Within r2SCAN, gamma titanium monoaluminide is found to have a formation energy of -0.4 eV per atom. When it is measured, the formation enthalpy is -72.7 kJ/mol.
Within Boltzmann equation in r²SCAN, with Na's mass set to 39.1, NaMgAs in P4/nmm (temperature: 300, mass of: Na, mass: 39.1) is found to have a κ_l,avg (300 K, BTE, r2SCAN, mass of one element modified) of 1.94 W/m-K, a maximum directional κ_L at 300 K from the r2SCAN phonon Boltzmann transport equation with one element's mass modified of 2.34 W/m-K, a lattice thermal conductivity along the least conductive direction at 300 K (BTE, r2SCAN, one element's atomic mass modified) of 1.14 W/m-K, a κ_L,max/κ_L,min at 300 K (r²SCAN, BTE, mass of one element modified) of 2.05, an isotopically pure average lattice thermal conductivity at 300 K (r2SCAN, BTE, one element's mass changed) of 2.00 W/m-K and a mean phonon Γ/ω at 300 K (r2SCAN BTE, atomic mass of one species altered) of 5.4 %.
Ca2BiBr in R-3m was studied in r²SCAN+rVV10, where its ν_NQR of the highest-frequency ²⁰⁹Bi line equals 26.1 MHz.
KZnAs in P63/mmc was studied in r²SCAN+rVV10, where its ρ equals 3.87 g/cm^3, its signed distance to the hull of all other phases (positive above) equals -100 meV per atom and its cohesive energy equals 2.48 eV per atom.
Within r²SCAN+rVV10, NaSbSe2 in C2/c is found to have a ρ of 4.76 g/cm^3, a signed distance to the hull of all other phases (positive above) of -55 meV per atom and a cohesive energy of 3.08 eV per atom. In experiments on NaSbSe2 (β, NaCl type, high-temperature modification, Fm-3m), the density is 4.68 g/cm³ (directly measured, not X-ray density).
Within r²SCANh, Ca2BiCl in R-3m is found to have a theoretical minimum direct band gap of 1.30 eV and a ρ of 4.34 g/cm^3.
Tl2CdGeSe4 in I-42m was studied in r²SCAN+rVV10, where its formation energy equals -0.5 eV per atom.
Within HSE06+D3, half-Heusler ScPtSb in F-43m is found to have a formation energy of -1.4 eV per atom.
AgMg2InS4 in Cm was studied in derived from HSE06 and from r²SCAN's bands fitted to HSE06's (with spin-orbit coupling), where its theoretical SOC-corrected band gap equals 1.70 eV.
Within HSE06, Hg3BeTe4 in P-43m is found to have a theoretical band gap of 0.9 eV.
Within r2SCAN, K3CoF6 (tripotassium hexafluorocobaltate) in Fm-3m (gap: own, wavelength: 589, thickness: 500) is found to have a theoretical blueshift of the optical absorption onset from the electronic band gap of 2.84 eV, a theoretical Kane energy E_P of the lowest direct interband transition of 0.00 eV, a spread of the absorption onset energy E_onset between polarisations of 0.00 eV, an α at λ = 589 nm of 0.00 per μm, a theoretical maximum solar cell efficiency for a film 500 nm thick of 0.4 % and a real refractive index (589 nm) of 1.55.
Within r2SCAN, BaPtIn3 in I4mm is found to have an intrinsic coherence length ξ_0 from r²SCAN of 1755 nm, a clean-limit London penetration depth (r2SCAN) of 49 nm, a λ⟨ω²⟩ of 47.1 meV² and an Allen-Dynes logarithmic average frequency ω_ln calculated with the r2SCAN functional of 8.0 meV.